We ran r2SCAN+rVV10 on trigonal CuFeSeI (No. 156) and found that its net magnetic moment is 0.00 μB/atom.

We ran DFT (r2SCAN) on double perovskite Cs2AgInF6 and found that its volume is 18.6 Å³/atom.

We ran DFT (r2SCAN) on tetragonal RbBiCu2F8 (No. 97) and found that its formation energy is -2.29 eV/atom.

We ran DFT (r2SCAN) on Mn3SeS2 (Imm2) and found that its spin polarisation of a current along its best direction is 0.0 %, its largest altermagnetic splitting is 0.00 eV and its mean altermagnetic splitting is 0.000 eV.

When orthorhombic Na3FeO2 (No. 69) is calculated with DFT (r2SCAN), the volume is 17.4 Å³/atom.

We ran r2SCAN+rVV10 on tetragonal Na2LiYBi2 (No. 115) and found that its net magnetic moment is 0.00 μB/atom.

When hexagonal Ta4C2N (No. 194) is calculated with DFT (r2SCAN), the volume is 12.3 Å³/atom.

We ran DFT (PBE) on cubic GdAu3 (No. 225) and found that its volume is 21.0 Å³/atom.

We ran DD-r2SCANH with spin-orbit coupling on tetragonal Rb3CuC4 (No. 119) and found that its computed band gap is 5.08 eV.

When tetragonal Zr2Al (No. 139) is calculated with DFT (r2SCAN), the volume is 21.3 Å³/atom.

When MnCrO4 (Cmmm) is calculated with DFT (PBE), the shear modulus is 113 GPa and the Young's modulus is 290 GPa.

We ran DFT (r2SCAN) on rhombohedral Li2Y3CuGe3 (No. 160) and found that its formation energy is -0.70 eV/atom.

We ran DFT (r2SCAN) on TiAl3-type Pd3In and found that its formation energy is -0.50 eV/atom.

We ran r2SCAN+D4 on Sb2O3 (Iba2) and found that its volume is 16.6 Å³/atom. Measurements on Sb2O3 (Fd-3m) find a volume of 17.34 Å³/atom (diffraction).

We ran r2SCAN linear response, Monte Carlo on hexagonal NiSe and found that its Néel temperature by linear response is 616 K.

When monoclinic CeNbO4 is calculated with DFT (r2SCAN), the shear modulus is 47 GPa and the Young's modulus is 125 GPa.

We ran r2SCAN+rVV10 on KMnHS (Cc) and found that its density is 2.62 g/cm³, its energy above competing phases is 81 meV/atom and its cohesive energy is 3.24 eV/atom.

When hexagonal NaSrCu2P2 (No. 194) is calculated with DFT (r2SCAN), the volume is 19.8 Å³/atom.

When monoclinic CuFeO(PO4) (No. 15) is calculated with r2SCAN+rVV10, the formation energy is -1.81 eV/atom.

We ran DFT (r2SCAN) on tetragonal K2PdF4 (No. 139) and found that its largest atomic moment is 1.25 μB, its magnetisation is 0.00 T and its lead of parallel spins over the best other order is -368 meV per magnetic atom.

We ran DFT (r2SCAN) on HfTi2Al (Cmcm) and found that its density is 7.01 g/cm³, its energy above competing phases is 16 meV/atom, its cohesive energy is 5.10 eV/atom and its states at Fermi level is 0.53 per eV per atom.

We ran DFT (r2SCAN) on orthorhombic RbAgO2 (No. 47) and found that its density is 5.40 g/cm³, its energy above competing phases is 17 meV/atom and its cohesive energy is 3.07 eV/atom.

When trirutile-type Li2GeF6 is calculated with DFT (PBE), the net magnetic moment is 0.00 μB/atom.

We ran DFT (r2SCAN) on monoclinic Ag2HgS2 (No. 14) and found that its bulk modulus is 45 GPa.

We ran G0W0 with the Bethe-Salpeter equation (from r2SCAN) on rhombohedral Ba2ZnB6O12 (No. 148) and found that its energy of the lowest direct exciton by G0W0 and the Bethe-Salpeter equation is 7.22 eV and its computed binding energy of the exciton that the optical gap counts is 1.27 eV.

When triclinic Na3Mn2Sb3O12 (No. 1) is calculated with r2SCAN+U (remark: the magnetic order is undecided), the net magnetic moment is 0.10 μB/atom.

When monoclinic RbNaIn2O4 (No. 10) is calculated with hybrid DFT (HSE06), the computed band gap is 3.18 eV.

When rhombohedral Cs2HfZr3O9 (No. 160) is calculated with DFT (r2SCAN), the computed band gap is 4.05 eV.

We ran r2SCAN+rVV10 on orthorhombic ZrIBr (No. 62) and found that its computed band gap is 0.52 eV.

When trigonal BaZnO2 (No. 152) is calculated with hybrid DFT (HSE06), the formation energy is -2.11 eV/atom.

We ran DFT (r2SCAN) on trigonal Cs2TeO3 (No. 147) and found that its net magnetic moment is 0.00 μB/atom.

When orthorhombic Ta3Nb4B5C3 (No. 44) is calculated with DFT (PBE), the volume is 11.1 Å³/atom.